Relaxed structures from a DFT study of Ca on Nb's site in LiNbO3 (R3c)

They can include metastable forms and reference structures, such as a clean host or a free molecule. Learned potentials proposed many of the starting structures, and made any amorphous part.

A periodic cell (CaLi16Nb15O48, charge -3), relaxed in r2SCAN with forces of up to 0.35 eV/Å left:
80
Lattice="-5.1376 -8.8986 0 -10.2753 0 0 -5.1376 -2.9662 -9.2559" pbc="T T T"
Li -5.139 -2.966 -9.139
Nb -17.967 -10.359 -8.556
Nb -12.87 -10.375 -8.556
Nb -15.4 -5.957 -8.554
Nb -10.272 -5.93 -8.531
O -9.364 -10.43 -7.79
O -14.625 -4.477 -7.787
O -6.835 -2.891 -7.791
O -14.551 -10.545 -7.676
O -17.268 -8.823 -7.675
O -12.169 -8.818 -7.68
O -14.425 -7.333 -7.67
O -9.307 -7.313 -7.66
O -11.957 -6.088 -7.664
O -6.831 -6.131 -7.686
O -9.566 -4.4 -7.66
O -11.83 -2.847 -7.678
Li -10.314 -8.954 -6.905
Li -15.413 -8.904 -6.943
Li -7.637 -4.463 -6.913
Li -12.866 -4.395 -6.903
Nb -12.829 -7.397 -6.221
Nb -7.731 -7.409 -6.222
Nb -10.273 -2.988 -6.221
Ca -5.135 -2.967 -6.247
O -8.672 -8.803 -5.351
O -13.565 -5.885 -5.353
O -16.084 -10.325 -5.34
O -11.086 -10.059 -5.31
O -13.843 -8.765 -5.339
O -16.32 -7.603 -5.332
O -11.179 -7.488 -5.341
O -8.479 -5.933 -5.35
O -6.299 -4.57 -5.314
O -11.172 -4.379 -5.348
O -13.44 -3.165 -5.307
O -8.596 -3.105 -5.344
Li -12.847 -10.354 -4.62
Li -5.16 -5.943 -4.617
Li -12.822 -1.49 -4.617
Li -10.273 -5.935 -4.535
Nb -10.331 -8.986 -3.958
Nb -12.891 -4.354 -3.959
Nb -7.602 -4.448 -3.963
Nb -15.412 -8.896 -3.922
O -9.602 -7.357 -3.081
O -11.845 -5.802 -3.078
O -9.376 -4.644 -3.084
O -6.817 -9.077 -3.039
O -11.968 -9.038 -2.955
O -14.726 -7.359 -3.035
O -6.74 -5.839 -2.954
O -4.28 -4.61 -3.045
O -12.118 -2.919 -2.951
O -6.987 -2.887 -3.037
O -9.289 -1.363 -3.033
O -4.147 -1.406 -3.042
Li -12.807 -7.354 -2.293
Li -7.779 -7.41 -2.295
Li -10.238 -3.034 -2.294
Li -5.136 -2.969 -2.276
Nb -10.279 -5.935 -1.727
Nb -5.145 -5.937 -1.598
Nb -7.71 -1.475 -1.597
Nb -2.562 -1.481 -1.597
O -8.438 -8.838 -0.771
O -11.29 -7.28 -0.769
O -13.712 -6.075 -0.771
O -8.606 -6.141 -0.768
O -10.929 -4.384 -0.768
O -8.684 -2.887 -0.775
O -13.549 -8.858 -0.711
O -6.107 -7.305 -0.719
O -5.823 -4.387 -0.71
O -3.567 -2.848 -0.711
O -6.031 -1.661 -0.703
O -11.177 -1.637 -0.71
Li -10.303 -8.849 -0.003
Li -12.788 -4.45 -0.007
Li -7.734 -4.496 -0.007

A periodic cell (CaLi16Nb15O48, charge -1), relaxed in r2SCAN with forces of up to 0.37 eV/Å left:
80
Lattice="-5.1376 -8.8986 0 -10.2753 0 0 -5.1376 -2.9662 -9.2559" pbc="T T T"
Li -17.967 -7.417 -9.236
Li -12.832 -7.394 -9.221
Li -15.467 -3.129 -9.225
Nb -17.763 -10.32 -8.657
Nb -15.446 -5.977 -8.576
Nb -12.823 -10.372 -8.5
Nb -10.253 -5.946 -8.529
O -14.723 -4.473 -7.827
O -11.647 -2.866 -7.816
O -6.793 -2.904 -7.781
O -17.219 -8.8 -7.682
O -9.31 -7.354 -7.671
O -14.426 -7.321 -7.677
O -11.966 -6.076 -7.697
O -6.872 -6.119 -7.703
O -14.481 -10.519 -7.619
O -12.131 -8.803 -7.623
O -9.554 -4.43 -7.646
O -19.124 -10.726 -7.183
Li -12.897 -4.316 -7.072
Li -15.383 -8.871 -6.895
Li -7.709 -4.484 -6.931
Li -10.292 -8.898 -6.769
Nb -12.846 -7.344 -6.251
Nb -7.73 -7.379 -6.216
Ca -5.281 -3.073 -6.152
Nb -10.307 -2.967 -6.242
O -13.419 -2.564 -6.013
O -16.028 -10.289 -5.351
O -8.52 -5.916 -5.354
O -13.58 -5.715 -5.423
O -8.623 -3.156 -5.353
O -11.105 -10.054 -5.303
O -13.844 -8.676 -5.323
O -8.722 -8.709 -5.316
O -16.334 -7.598 -5.32
O -11.229 -7.446 -5.311
O -11.326 -4.299 -5.332
O -6.325 -4.691 -5.247
Li -7.666 -10.256 -4.655
Li -12.893 -10.341 -4.609
Li -15.409 -5.992 -4.596
Li -10.24 -5.941 -4.579
Nb -10.38 -8.973 -3.95
Nb -7.643 -4.463 -3.964
Nb -15.417 -8.887 -3.912
Nb -12.819 -4.568 -3.879
O -12.249 -2.902 -3.163
O -6.832 -9.078 -3.058
O -9.648 -7.321 -3.051
O -9.466 -4.651 -3.086
O -4.281 -4.602 -3.091
O -7.027 -2.903 -3.052
O -14.732 -7.323 -3.037
O -4.189 -1.393 -3.046
O -9.297 -1.345 -3.029
O -12.002 -9.041 -2.935
O -11.96 -5.875 -2.949
O -6.794 -5.846 -2.878
Li -12.888 -7.471 -2.261
Li -7.778 -7.479 -2.326
Li -10.311 -2.984 -2.331
Li -5.161 -2.983 -2.273
Nb -10.13 -5.907 -1.682
Nb -5.202 -5.957 -1.6
Nb -7.722 -1.495 -1.577
Nb -2.617 -1.49 -1.641
O -8.391 -8.834 -0.765
O -10.988 -4.44 -0.779
O -8.709 -2.906 -0.784
O -11.2 -1.733 -0.823
O -13.545 -8.866 -0.65
O -11.183 -7.315 -0.739
O -6.056 -7.333 -0.653
O -8.534 -6.101 -0.714
O -5.81 -4.4 -0.715
O -3.58 -2.866 -0.735
O -6.033 -1.698 -0.725
O -13.766 -6.173 -0.636
Li -5.111 -0.033 -0.021

A periodic cell (CaLi16Nb15O48, charge -1, atomic moments summing to 1.7 μB), relaxed in r2SCAN with forces of up to 0.20 eV/Å left:
80
Lattice="-5.1376 -8.8986 0 -10.2753 0 0 -5.1376 -2.9662 -9.2559" pbc="T T T"
Li -12.853 -7.439 -9.228
Li -5.152 -3.002 -9.141
Nb -18.012 -10.378 -8.565
Nb -15.384 -5.964 -8.584
Nb -12.827 -10.378 -8.542
Nb -10.268 -5.937 -8.517
O -14.63 -4.478 -7.794
O -6.822 -2.897 -7.758
O -14.548 -10.546 -7.664
O -9.365 -10.444 -7.73
O -17.254 -8.827 -7.681
O -12.165 -8.835 -7.655
O -14.407 -7.329 -7.676
O -11.963 -6.103 -7.668
O -6.822 -6.14 -7.734
O -11.839 -2.832 -7.709
O -9.299 -7.297 -7.636
O -9.6 -4.401 -7.629
Li -15.373 -8.881 -6.954
Li -7.69 -4.471 -6.992
Li -12.843 -4.434 -6.982
Li -10.313 -8.933 -6.886
Nb -7.642 -7.468 -6.292
Nb -10.257 -2.896 -6.264
Nb -12.842 -7.379 -6.211
Ca -5.138 -3.021 -6.238
O -8.326 -5.853 -5.37
O -6.414 -4.683 -5.378
O -11.341 -4.281 -5.376
O -13.315 -3.146 -5.368
O -16.09 -10.285 -5.348
O -11.04 -10.088 -5.3
O -13.828 -8.766 -5.332
O -8.658 -8.732 -5.344
O -16.279 -7.607 -5.348
O -11.175 -7.482 -5.341
O -13.589 -5.868 -5.34
O -8.652 -3.118 -5.314
Li -12.838 -10.352 -4.624
Li -17.931 -10.326 -4.58
Li -5.162 -5.986 -4.601
Li -10.284 -5.937 -4.536
Nb -10.333 -8.966 -3.964
Nb -15.386 -8.895 -3.906
Nb -12.854 -4.454 -3.851
Nb -7.723 -4.444 -3.844
O -9.593 -7.309 -3.093
O -11.865 -5.85 -3.063
O -9.455 -4.622 -3.105
O -4.332 -4.571 -3.108
O -6.967 -2.89 -3.07
O -4.116 -1.392 -3.073
O -6.799 -9.092 -3.041
O -11.956 -9.038 -2.951
O -14.741 -7.33 -3.034
O -9.27 -1.367 -3.039
O -6.779 -5.818 -2.928
O -12.149 -2.964 -2.928
Li -12.837 -7.395 -2.284
Li -7.775 -7.439 -2.326
Li -10.273 -3.005 -2.271
Li -5.13 -2.939 -2.251
Nb -10.252 -6.001 -1.651
Nb -5.157 -5.935 -1.585
Nb -7.702 -1.466 -1.595
Nb -2.574 -1.467 -1.588
O -8.432 -8.825 -0.759
O -11.278 -7.309 -0.758
O -13.715 -6.069 -0.774
O -10.921 -4.412 -0.784
O -8.676 -2.893 -0.799
O -13.557 -8.845 -0.712
O -6.102 -7.303 -0.695
O -8.586 -6.124 -0.744
O -5.817 -4.391 -0.704
O -3.584 -2.836 -0.712
O -11.174 -1.653 -0.733
O -6.035 -1.667 -0.709
Li -10.301 -8.883 -0.011
Li -12.785 -4.427 -0.043

A periodic cell (CaLi16Nb15O48, charge +1), relaxed in r2SCAN with forces of up to 0.31 eV/Å left:
80
Lattice="-5.1376 -8.8986 0 -10.2753 0 0 -5.1376 -2.9662 -9.2559" pbc="T T T"
Nb -17.956 -10.36 -8.618
Nb -10.276 -5.889 -8.595
Nb -12.87 -10.394 -8.541
Nb -15.398 -5.895 -8.524
O -9.387 -10.486 -7.887
O -9.25 -7.263 -7.761
O -6.923 -2.949 -7.774
O -14.595 -10.555 -7.702
O -17.312 -8.841 -7.666
O -14.436 -7.346 -7.661
O -11.958 -6.186 -7.722
O -14.571 -4.486 -7.699
O -11.893 -2.864 -7.706
O -6.814 -6.107 -7.625
O -9.639 -4.403 -7.638
O -12.116 -8.957 -7.514
Li -10.192 -8.84 -7.357
Li -12.743 -4.512 -7.055
Li -15.474 -8.923 -6.97
Li -7.742 -4.465 -6.891
Ca -5.215 -2.931 -6.386
Nb -12.96 -7.381 -6.292
Nb -7.738 -7.385 -6.296
Nb -10.321 -2.907 -6.285
O -8.888 -8.836 -5.485
O -16.103 -10.262 -5.393
O -8.534 -5.965 -5.352
O -13.558 -5.837 -5.38
O -11.472 -4.212 -5.39
O -13.843 -8.764 -5.328
O -16.397 -7.612 -5.32
O -11.207 -7.446 -5.349
O -6.33 -4.505 -5.316
O -8.715 -3.163 -5.329
O -3.501 -2.804 -4.919
Li -7.601 -10.103 -4.708
Li -10.32 -5.664 -4.671
Li -5.177 -5.901 -4.621
Li -7.967 -1.539 -4.481
Nb -10.297 -8.537 -4.054
O -4.618 -2.317 -4.096
Nb -7.634 -4.52 -3.973
Nb -15.421 -8.873 -3.925
Nb -12.803 -4.491 -3.833
O -11.875 -9.205 -3.244
O -4.131 -1.298 -3.174
O -6.841 -9.134 -3.061
O -11.838 -5.893 -3.061
O -9.465 -4.704 -3.077
O -4.257 -4.696 -3.063
O -7.077 -2.933 -3.057
O -9.305 -1.361 -3.055
O -14.728 -7.374 -3.036
O -9.491 -7.361 -2.957
O -6.747 -5.872 -2.975
O -12.118 -2.997 -2.879
Li -10.199 -3.017 -2.372
Li -12.823 -7.435 -2.278
Li -7.654 -7.446 -2.219
Li -5.221 -3.114 -2.25
Nb -5.145 -5.953 -1.61
Nb -10.234 -5.823 -1.579
Nb -7.704 -1.52 -1.649
Nb -2.47 -1.494 -1.559
O -8.433 -8.852 -0.824
O -13.481 -8.828 -0.849
O -11.263 -7.269 -0.803
O -13.716 -6.077 -0.788
O -5.818 -4.393 -0.756
O -8.701 -2.859 -0.753
O -3.58 -2.822 -0.766
O -6.02 -1.664 -0.768
O -6.152 -7.305 -0.713
O -8.591 -6.065 -0.682
O -10.982 -4.35 -0.697
O -11.126 -1.596 -0.642
Li -10.296 -8.847 -0.09
Li -7.673 -4.419 -0.064
Li -15.336 -8.815 -0.043
Li -2.591 -4.436 -0.025

A periodic cell (CaLi16Nb15O48, charge +3), relaxed in r2SCAN with forces of up to 0.54 eV/Å left:
80
Lattice="-5.1376 -8.8986 0 -10.2753 0 0 -5.1376 -2.9662 -9.2559" pbc="T T T"
Nb -18.068 -10.484 -8.59
Nb -12.883 -10.384 -8.559
Nb -15.334 -5.925 -8.595
Nb -10.29 -5.894 -8.559
O -6.898 -2.958 -7.852
O -6.775 -6.193 -7.782
O -14.581 -10.589 -7.684
O -9.422 -10.482 -7.726
O -17.224 -8.902 -7.684
O -14.411 -7.367 -7.679
O -11.963 -6.167 -7.694
O -14.584 -4.494 -7.726
O -11.912 -2.852 -7.65
O -9.248 -7.204 -7.627
O -9.656 -4.382 -7.627
O -12.151 -8.935 -7.545
Li -10.249 -8.795 -7.271
Li -7.771 -4.544 -7.236
Li -15.365 -8.98 -6.951
Li -12.755 -4.511 -7.007
Nb -7.565 -7.58 -6.467
Ca -5.322 -3.098 -6.358
Nb -12.969 -7.373 -6.284
Nb -10.274 -2.922 -6.231
O -7.906 -5.639 -5.539
O -6.613 -4.875 -5.468
O -16.077 -10.27 -5.369
O -8.775 -8.715 -5.416
O -11.176 -7.497 -5.376
O -13.577 -5.816 -5.384
O -11.445 -4.22 -5.359
O -13.823 -8.749 -5.305
O -16.315 -7.63 -5.345
O -8.659 -3.117 -5.275
O -3.524 -2.791 -4.991
Li -17.849 -10.141 -4.675
Li -10.478 -5.714 -4.577
Li -5.176 -6.022 -4.537
Li -7.942 -1.467 -4.481
O -4.648 -2.28 -4.172
Nb -10.28 -8.53 -4.038
Nb -15.422 -8.88 -3.899
Nb -12.843 -4.472 -3.845
Nb -7.768 -4.422 -3.772
O -11.869 -9.127 -3.174
O -4.168 -1.315 -3.18
O -6.848 -9.12 -3.068
O -11.859 -5.875 -3.06
O -4.31 -4.671 -3.085
O -9.506 -4.649 -3.111
O -6.975 -2.86 -3.083
O -14.76 -7.342 -3.022
O -9.492 -7.243 -3.047
O -9.274 -1.352 -3.042
O -6.8 -5.787 -2.94
O -12.18 -2.971 -2.904
Li -12.857 -7.42 -2.315
Li -10.282 -2.977 -2.337
Li -7.657 -7.429 -2.235
Li -5.161 -3.072 -2.205
Nb -5.127 -5.934 -1.578
Nb -7.686 -1.483 -1.633
Nb -2.489 -1.479 -1.56
Nb -10.305 -5.92 -1.532
O -8.465 -8.832 -0.859
O -13.545 -8.817 -0.789
O -11.286 -7.321 -0.764
O -10.971 -4.357 -0.775
O -8.658 -2.885 -0.804
O -6.162 -7.278 -0.725
O -13.725 -6.067 -0.722
O -8.62 -6.075 -0.7
O -5.802 -4.373 -0.716
O -3.592 -2.8 -0.737
O -11.125 -1.62 -0.695
O -6.04 -1.636 -0.727
Li -12.831 -4.385 -0.137
Li -10.28 -8.866 -0.008
Li -5.196 -8.846 -0.003
Li -7.657 -4.462 -0.025

A periodic cell (CaLi16Nb15O48, charge -2, atomic moments summing to 0.8 μB), relaxed in r2SCAN with forces of up to 0.37 eV/Å left:
80
Lattice="-5.1376 -8.8986 0 -10.2753 0 0 -5.1376 -2.9662 -9.2559" pbc="T T T"
Li -17.962 -7.422 -9.232
Li -5.135 -2.933 -9.148
Nb -17.963 -10.364 -8.565
Nb -12.882 -10.402 -8.581
Nb -15.416 -5.915 -8.541
Nb -10.276 -5.928 -8.527
O -9.363 -10.427 -7.798
O -6.825 -2.888 -7.791
O -14.554 -10.553 -7.686
O -17.278 -8.824 -7.672
O -12.187 -8.82 -7.739
O -14.445 -7.342 -7.668
O -9.292 -7.312 -7.667
O -6.824 -6.125 -7.667
O -14.629 -4.47 -7.745
O -9.559 -4.401 -7.668
O -11.828 -2.85 -7.683
O -11.94 -6.105 -7.639
Li -10.308 -8.911 -6.987
Li -15.45 -8.934 -6.949
Li -7.64 -4.453 -6.908
Li -12.85 -4.39 -6.901
Nb -12.919 -7.444 -6.29
Nb -7.74 -7.428 -6.215
Nb -10.274 -2.992 -6.229
Ca -5.135 -2.927 -6.244
O -11.174 -9.935 -5.373
O -13.876 -8.792 -5.357
O -11.185 -7.695 -5.387
O -11.165 -4.394 -5.359
O -8.594 -3.11 -5.354
O -16.091 -10.337 -5.34
O -8.677 -8.827 -5.335
O -16.325 -7.608 -5.33
O -13.513 -5.937 -5.345
O -8.476 -5.943 -5.339
O -6.283 -4.549 -5.315
O -13.449 -3.193 -5.31
Li -12.913 -10.353 -4.592
Li -5.154 -5.947 -4.615
Li -12.813 -1.511 -4.639
Li -10.252 -5.895 -4.508
Nb -7.595 -4.45 -3.975
Nb -12.872 -4.369 -3.966
Nb -15.436 -8.898 -3.918
Nb -10.262 -8.908 -3.851
O -9.559 -7.348 -3.079
O -11.808 -5.829 -3.107
O -9.375 -4.646 -3.076
O -4.259 -4.631 -3.054
O -6.985 -2.864 -3.064
O -4.171 -1.449 -3.071
O -6.837 -9.093 -3.043
O -14.729 -7.366 -3.047
O -6.731 -5.824 -2.956
O -12.107 -2.929 -2.952
O -9.277 -1.355 -3.037
O -11.926 -9.032 -2.935
Li -12.799 -7.353 -2.308
Li -7.742 -7.388 -2.272
Li -10.216 -3.016 -2.33
Li -5.14 -2.998 -2.261
Nb -10.3 -5.874 -1.687
Nb -5.132 -5.943 -1.603
Nb -7.712 -1.484 -1.591
Nb -2.551 -1.504 -1.595
O -8.445 -8.852 -0.793
O -11.275 -7.274 -0.774
O -13.7 -6.083 -0.781
O -8.614 -6.14 -0.788
O -8.693 -2.89 -0.765
O -13.543 -8.863 -0.714
O -6.111 -7.311 -0.738
O -10.965 -4.367 -0.747
O -5.807 -4.388 -0.722
O -3.56 -2.853 -0.714
O -6.035 -1.675 -0.7
O -11.17 -1.631 -0.695
Li -7.715 -4.514 -0.072
Li -10.309 -8.859 0

A periodic cell (CaLi16Nb15O48, atomic moments summing to 0.9 μB), relaxed in r2SCAN with forces of up to 0.47 eV/Å left:
80
Lattice="-5.1376 -8.8986 0 -10.2753 0 0 -5.1376 -2.9662 -9.2559" pbc="T T T"
Li -7.711 -7.413 -9.248
Nb -17.969 -10.343 -8.619
Nb -15.381 -5.94 -8.551
Nb -10.266 -5.901 -8.588
Nb -12.898 -10.379 -8.541
O -9.395 -10.455 -7.883
O -14.511 -4.521 -7.778
O -6.982 -2.949 -7.769
O -14.611 -10.522 -7.681
O -17.302 -8.824 -7.683
O -14.407 -7.349 -7.673
O -9.256 -7.274 -7.719
O -11.929 -6.186 -7.68
O -11.895 -2.844 -7.706
O -12.121 -8.919 -7.57
O -6.792 -6.113 -7.629
O -9.652 -4.389 -7.642
Li -10.211 -8.827 -7.219
Li -12.726 -4.516 -7.062
Li -15.456 -8.886 -6.949
Li -7.775 -4.488 -6.898
Ca -5.223 -3.038 -6.519
Nb -7.728 -7.391 -6.273
Nb -10.329 -2.897 -6.273
Nb -12.886 -7.41 -6.245
O -16.127 -10.271 -5.362
O -8.789 -8.831 -5.416
O -8.54 -5.958 -5.365
O -13.54 -5.847 -5.373
O -11.462 -4.219 -5.393
O -13.856 -8.781 -5.343
O -16.364 -7.597 -5.326
O -11.196 -7.64 -5.337
O -6.348 -4.537 -5.332
O -8.712 -3.145 -5.337
O -3.559 -2.809 -5.011
Li -7.599 -10.194 -4.579
Li -5.164 -5.904 -4.629
Li -10.338 -5.807 -4.634
Li -7.95 -1.523 -4.475
O -4.764 -2.354 -4.412
Nb -7.642 -4.51 -3.985
Nb -15.415 -8.857 -3.917
Nb -10.194 -8.755 -3.933
Nb -12.827 -4.463 -3.86
O -11.906 -9.217 -3.217
O -11.871 -5.855 -3.064
O -9.477 -4.695 -3.097
O -4.273 -4.652 -3.077
O -7.078 -2.928 -3.07
O -9.308 -1.357 -3.053
O -6.803 -9.086 -3.024
O -14.718 -7.346 -3.041
O -9.535 -7.335 -3.007
O -6.756 -5.858 -2.971
O -12.168 -2.928 -2.937
O -4.126 -1.163 -2.82
Li -5.156 -2.964 -2.451
Li -10.229 -2.992 -2.365
Li -12.807 -7.442 -2.302
Li -7.676 -7.426 -2.225
Nb -5.152 -5.92 -1.61
Nb -10.242 -5.829 -1.611
Nb -7.701 -1.524 -1.647
Nb -2.512 -1.47 -1.532
O -13.481 -8.825 -0.846
O -8.41 -8.795 -0.765
O -11.268 -7.269 -0.818
O -13.716 -6.06 -0.794
O -8.685 -2.896 -0.788
O -6.142 -7.276 -0.71
O -8.603 -6.061 -0.706
O -5.816 -4.371 -0.745
O -10.994 -4.349 -0.733
O -3.521 -2.831 -0.68
O -6.032 -1.662 -0.738
O -11.104 -1.605 -0.674
Li -15.333 -8.825 -0.141
Li -10.314 -8.849 -0.077
Li -7.675 -4.437 -0.011

A periodic cell (CaLi16Nb15O48, charge +2, atomic moments summing to 0.9 μB), relaxed in r2SCAN with forces of up to 0.37 eV/Å left:
80
Lattice="-5.1376 -8.8986 0 -10.2753 0 0 -5.1376 -2.9662 -9.2559" pbc="T T T"
Li -12.797 -7.431 -9.254
Li -15.432 -11.835 -9.234
Nb -18.082 -10.477 -8.595
Nb -12.898 -10.364 -8.553
Nb -15.318 -5.962 -8.623
Nb -10.287 -5.902 -8.56
O -6.936 -2.971 -7.871
O -6.748 -6.192 -7.773
O -14.535 -4.51 -7.811
O -14.587 -10.563 -7.658
O -9.427 -10.455 -7.726
O -17.219 -8.888 -7.701
O -14.376 -7.366 -7.696
O -11.939 -6.17 -7.664
O -12.139 -8.914 -7.573
O -9.244 -7.193 -7.579
O -9.673 -4.364 -7.637
O -11.921 -2.836 -7.64
Li -7.798 -4.569 -7.248
Li -10.258 -8.777 -7.117
Li -12.758 -4.521 -7.009
Li -15.342 -8.941 -6.93
Ca -5.332 -3.178 -6.47
Nb -7.558 -7.594 -6.445
Nb -12.908 -7.402 -6.249
Nb -10.286 -2.912 -6.218
O -7.906 -5.647 -5.536
O -6.631 -4.875 -5.46
O -8.711 -8.721 -5.368
O -11.176 -7.657 -5.367
O -16.286 -7.618 -5.355
O -13.565 -5.825 -5.39
O -11.423 -4.245 -5.357
O -16.112 -10.285 -5.334
O -13.844 -8.769 -5.328
O -8.657 -3.102 -5.279
O -3.558 -2.811 -5.083
Li -5.159 -6.009 -4.55
Li -10.503 -5.847 -4.564
Li -7.599 -10.215 -4.541
O -4.744 -2.326 -4.482
Li -7.923 -1.45 -4.481
Nb -15.418 -8.865 -3.892
Nb -10.199 -8.721 -3.929
Nb -12.855 -4.453 -3.869
Nb -7.78 -4.403 -3.767
O -11.906 -9.139 -3.164
O -9.536 -7.243 -3.079
O -11.891 -5.85 -3.054
O -9.518 -4.647 -3.12
O -4.318 -4.647 -3.104
O -6.985 -2.849 -3.079
O -6.808 -9.07 -3.023
O -14.747 -7.32 -3.029
O -12.23 -2.91 -2.962
O -9.28 -1.346 -3.039
O -6.804 -5.77 -2.936
O -4.147 -1.156 -2.851
Li -5.093 -2.931 -2.412
Li -12.851 -7.436 -2.343
Li -10.316 -2.944 -2.331
Li -7.672 -7.402 -2.238
Nb -10.31 -5.936 -1.562
Nb -5.13 -5.907 -1.58
Nb -7.684 -1.48 -1.632
Nb -2.538 -1.443 -1.536
O -13.548 -8.809 -0.792
O -8.444 -8.779 -0.786
O -11.283 -7.323 -0.768
O -10.978 -4.367 -0.8
O -8.642 -2.916 -0.84
O -6.152 -7.256 -0.727
O -13.724 -6.052 -0.723
O -8.628 -6.074 -0.715
O -5.801 -4.357 -0.706
O -3.549 -2.806 -0.671
O -11.108 -1.647 -0.737
O -6.053 -1.628 -0.7
Li -5.196 -8.872 -0.098
Li -12.811 -4.396 -0.109

A periodic cell (CaLi16Nb15O48, charge +3), relaxed in r2SCAN with forces of up to 0.46 eV/Å left:
80
Lattice="-5.1376 -8.8986 0 -10.2753 0 0 -5.1376 -2.9662 -9.2559" pbc="T T T"
Li -12.816 -7.429 -9.17
Li -5.22 -3.136 -9.159
Nb -17.942 -10.202 -8.934
Nb -15.366 -6.009 -8.601
Nb -12.841 -10.406 -8.456
Nb -10.284 -5.962 -8.521
O -6.83 -6.199 -7.803
O -14.709 -4.492 -7.784
O -17.202 -8.911 -7.669
O -14.415 -7.362 -7.662
O -11.984 -6.167 -7.708
O -6.789 -2.922 -7.72
O -14.558 -10.628 -7.617
O -12.157 -8.858 -7.572
O -9.286 -7.247 -7.57
O -9.73 -4.342 -7.616
O -9.102 -10.576 -7.394
O -12.215 -2.799 -7.362
Li -7.748 -4.552 -7.283
Li -12.907 -4.625 -7.107
Li -15.314 -8.959 -6.905
Li -10.313 -8.89 -6.764
O -13.27 -2.29 -6.462
Nb -7.547 -7.577 -6.388
Nb -12.853 -7.387 -6.223
Ca -5.276 -3.212 -6.105
Nb -10.21 -2.976 -6.122
O -7.954 -5.659 -5.493
O -13.561 -5.708 -5.444
O -6.648 -4.926 -5.388
O -16.062 -10.314 -5.308
O -10.982 -10.137 -5.278
O -13.826 -8.718 -5.278
O -8.681 -8.596 -5.297
O -16.26 -7.631 -5.346
O -11.221 -7.483 -5.296
O -11.317 -4.294 -5.272
O -8.589 -3.097 -5.188
Li -12.812 -10.277 -4.589
Li -15.369 -6.056 -4.612
Li -7.626 -10.172 -4.524
Li -10.324 -5.99 -4.508
Nb -10.354 -8.976 -3.952
Nb -15.391 -8.92 -3.886
Nb -12.81 -4.585 -3.846
Nb -7.767 -4.345 -3.734
O -4.361 -4.566 -3.251
O -9.647 -7.267 -3.056
O -9.491 -4.631 -3.052
O -12.271 -2.919 -3.126
O -4.122 -1.352 -3.055
O -6.813 -9.068 -3.046
O -14.767 -7.295 -3.027
O -6.931 -2.877 -2.977
O -9.273 -1.356 -2.992
O -11.981 -9.076 -2.937
O -11.964 -5.907 -2.905
O -6.857 -5.826 -2.88
Li -12.929 -7.51 -2.577
Li -7.82 -7.516 -2.369
Li -10.361 -2.958 -2.289
Li -5.053 -2.955 -2.276
Nb -5.302 -5.942 -1.66
Nb -10.161 -6 -1.599
Nb -2.576 -1.463 -1.625
Nb -7.706 -1.467 -1.544
O -8.334 -8.796 -0.751
O -10.961 -4.473 -0.799
O -8.669 -2.916 -0.786
O -11.176 -1.751 -0.806
O -13.595 -8.792 -0.659
O -8.556 -6.114 -0.673
O -13.733 -5.995 -0.714
O -5.776 -4.364 -0.727
O -3.616 -2.777 -0.697
O -11.171 -7.432 -0.612
O -6.031 -7.261 -0.586
O -6.08 -1.605 -0.622
Li -2.51 -4.267 -0.127
Li -4.962 -0.094 -0.02

A periodic cell (CaLi16Nb15O48, atomic moments summing to 0.8 μB), relaxed in r2SCAN with forces of up to 0.49 eV/Å left:
80
Lattice="-5.1376 -8.8986 0 -10.2753 0 0 -5.1376 -2.9662 -9.2559" pbc="T T T"
Li -17.967 -7.42 -9.229
Li -12.813 -7.395 -9.212
Li -15.473 -3.127 -9.239
Nb -17.628 -10.332 -8.764
Nb -15.439 -5.965 -8.566
Nb -12.835 -10.364 -8.506
Nb -10.246 -5.964 -8.533
O -14.724 -4.455 -7.783
O -11.689 -2.886 -7.79
O -6.812 -2.909 -7.779
O -17.259 -8.856 -7.669
O -9.308 -7.36 -7.66
O -14.435 -7.311 -7.659
O -11.962 -6.109 -7.705
O -6.867 -6.146 -7.699
O -14.507 -10.526 -7.632
O -12.154 -8.807 -7.613
O -9.566 -4.433 -7.647
O -8.92 -10.706 -7.194
Li -12.834 -4.436 -7.166
Li -7.724 -4.501 -6.954
Li -15.392 -8.875 -6.876
Li -10.371 -8.796 -6.735
Nb -7.734 -7.384 -6.208
Nb -12.862 -7.346 -6.242
Nb -10.27 -2.962 -6.234
Ca -5.359 -3.066 -6.13
O -13.498 -2.36 -6.094
O -13.575 -5.704 -5.419
O -11.377 -4.26 -5.36
O -8.599 -3.155 -5.355
O -16.038 -10.304 -5.34
O -11.096 -10.035 -5.296
O -13.844 -8.689 -5.315
O -8.719 -8.723 -5.311
O -16.333 -7.617 -5.326
O -11.236 -7.444 -5.312
O -8.523 -5.92 -5.342
O -6.323 -4.725 -5.254
Li -12.885 -10.339 -4.601
Li -15.392 -6.009 -4.601
Li -10.256 -5.937 -4.605
Li -7.611 -10.191 -4.538
Nb -10.369 -8.963 -3.927
Nb -15.406 -8.889 -3.91
Nb -12.804 -4.581 -3.857
Nb -7.614 -4.488 -3.942
O -12.249 -2.894 -3.166
O -9.628 -7.304 -3.063
O -9.472 -4.612 -3.101
O -4.271 -4.604 -3.09
O -7.017 -2.909 -3.052
O -6.819 -9.086 -3.048
O -14.731 -7.321 -3.042
O -4.171 -1.396 -3.05
O -9.283 -1.34 -3.015
O -11.992 -9.042 -2.918
O -11.927 -5.888 -2.944
O -6.784 -5.858 -2.865
Li -12.904 -7.462 -2.336
Li -7.767 -7.493 -2.331
Li -5.151 -2.991 -2.269
Li -10.314 -2.943 -2.336
Nb -10.076 -5.844 -1.722
Nb -5.173 -5.971 -1.578
Nb -7.713 -1.502 -1.574
Nb -2.615 -1.495 -1.628
O -8.383 -8.833 -0.768
O -11.1 -7.348 -0.769
O -10.982 -4.464 -0.756
O -8.708 -2.9 -0.766
O -11.193 -1.743 -0.81
O -13.727 -6.188 -0.665
O -8.516 -6.091 -0.718
O -5.795 -4.408 -0.716
O -3.572 -2.873 -0.726
O -6.029 -1.709 -0.719
O -13.524 -8.869 -0.611
O -6.039 -7.329 -0.624
Li -5.064 -0.093 -0.004
